Calculated properties

Crystal; Symmetry; Case; Functional; Remark; Atomic volume [Å3/atom]; measured
ZnCdCo4O8; F-43m; -; CHGNet 0.3.0 (machine-learned potential); -; 10.4; -
hexagonal Co4InGaO7; P6_3/mmc; -; PBE+U; -; 12.2; -
hexagonal niobium phosphide; P6_3/mmc; -; revPBE; -; 16.2; -
rhombohedral TiTaC2; R-3m; -1% axial strain in the [0001] direction; GGA-PBEsol; -; 10.4; -
trigonal In5AlN6; P3m1; -; GGA-PBEsol; -; 14.6; -
α-cristobalite-type carbon dioxide; P4_12_12; under 6 GPa; SevenNet-0 (machine-learned potential); -; 7.2; CO2 (Pa-3) at ambient pressure: volume 14.82 Å³/atom (150 K, diffraction)
orthorhombic divanadium hydride; C222; biaxially strained by -0.8% in the (100) plane; r²SCAN; -; 9.6; -
willemite-II Si3N4; I-43d; at 4 GPa; SevenNet-0 (machine-learned potential); -; 9.6; Si3N4 (P63/m) at ambient pressure: volume 10.39 Å³/atom (150 K, diffraction)
rhombohedral In3AlP2Sb2; R3m; -1% axial strain in the [11-20] direction; GGA-PBEsol; -; 28.4; -
delafossite cuprous aluminate; R-3m; -; rigid-ion Morse (force field); -; 9.8; volume 10.04 Å³/atom (diffraction)
rhombohedral K4PtPdF12; R-3m; -; GGA-PBE; -; 16.9; -
tetragonal MnFeNi6; P4/mmm; under 5 GPa; GGA-PBEsol; -; 10.5; -
tetragonal Sr2ZrNbO6; P4/mmm; -; GGA-PBE; -; 14.0; -
rhombohedral indium; R-3m; -; GGA-PBE; -; 27.8; In (I4/mmm): volume 25.49 Å³/atom (diffraction)
cubic perovskite BTO; -; biaxially strained by +0.75% in the (001) plane; optB88-vdW; -; 13.2; unstrained BaTiO3 (Pm-3m): volume 12.86 Å³/atom (diffraction)
tetragonal ScLuAl2O6; I-42m; -; MACE-MPA-0 (machine-learned potential); -; 9.7; -
cuprite-type silver(I) oxide; -; -; GGA-PBE; -; 18.6; volume 17.98 Å³/atom (diffraction)
LaHf3Bi5; P-62m; at 1.5 GPa; PET-OMat-S (machine-learned potential); -; 39.3; -
cubic double perovskite lead scandium tantalate; -; -; r²SCAN; -; 13.4; -
tetragonal Cu2FCl; P4/mmm; under 2 GPa; r²SCAN; -; 13.5; -
Pb2FeTaO6; Pmm2; -2% biaxial strain in the (010) plane; GGA-PBE; not the ground state; 13.1; -
galena (PbS); Fm-3m; -; SevenNet-l3i5 (machine-learned potential); -; 27.1; volume 25.86 Å³/atom (120 K, diffraction)
24R-SiC; R3m; -3% biaxial strain in the (0001) plane; PET-OMAD-S (machine-learned potential); -; 9.8; unstrained SiC (24-layer polytype, R3m): volume 10.37 Å³/atom (diffraction)
trigonal InAlN2; P3m1; biaxially strained by -2% in the (10-10) plane; LDA; -; 12.4; -